DFT results

Q: What does MACE-MPA-0 (machine-learned potential) give for PbS (space group P63/mmc)?
A: The GH is 21.56 GPa, the Hill Young's modulus EH is 56.22 GPa, the elastic tensor component C11 is 64.39 GPa, the elastic tensor component C12 is 33.11 GPa, the elastic tensor component C13 is 36.22 GPa and the elastic tensor component C33 is 98.65 GPa.
When PbS (Fm-3m) is measured, the shear modulus is 31.9 GPa (295 K, Voigt-Reuss-Hill average of measured elastic constants) and the Young's modulus is 70.2 GPa (300 K, ultrasonic pulse-echo).

Q: What does DFT (PBEsol) give for the (110) surface plane of Hf3TaFe4 (space group #123) (6.5-Å-thick slab)?
A: The computed energy gap is 0.00 eV.

Task: estimate the HSE06+D3(BJ) result for Hg2TeBr3 (space group P21/c).
Answer: computed widest band gap in the vicinity of the Fermi level 2.728 eV and computed E_LUMO − E_HOMO 2.728 eV
In the lab, it shows a band gap of 2.03 eV (optical absorption edge).

Q: What does rVV10+SOC give for Ta-site Gd (GdTa) (site 2 of 2) in 4Hb-TaS2 (dopant: Gd, 6.25%) (remark: doubtful)?
A: The total spin moment per cell is 7.15 μB.